DFT results

rhombohedral Cl6 Ga1 In2 Na1 [R3̄] by DD-PBE0 -> computed E_gap 4.12 eV
monoclinic K2 S3 Te1 [Cc] by PBEsol -> static dielectric constant κ 8.1
tetragonal Sc1 Se2 Y1 [P4/mmm] by PET-OMat-S (machine-learned potential) (remark: without LO-TO splitting) -> highest Γ-point phonon frequency 223 1/cm
monoclinic Ga4 S1 Te5 [Cm] by PBEsol -> polycrystalline longitudinal sound velocity 2.736 km/s, transverse wave speed cT in a polycrystalline solid 1.594 km/s, Debye temperature from elastic constants 166.4 K
orthorhombic Pd4 Sn1 [Cmmm] by PBEsol -> Debye temperature from elastic constants 263.1 K
wurtzite AlAs, ε_[0001] = -2.4%, uniaxial by r²SCAN -> atomic volume 22.5 Å^3/atom [measured: unstrained AlAs (F-43m): volume 22.67 Å³/atom (diffraction)]
Sn2Si2CGe3 [Amm2], -3% uniaxial strain along [001] by r²SCAN -> computed E_gap 0.00 eV
monoclinic Al1 Cu1 Te2 [Pm] by HSE06+D3 (remark: doubtful) -> computed minimum direct band gap 1.462 eV [measured: Al1 Cu1 Te2 (I-42d): band gap 2.06 eV]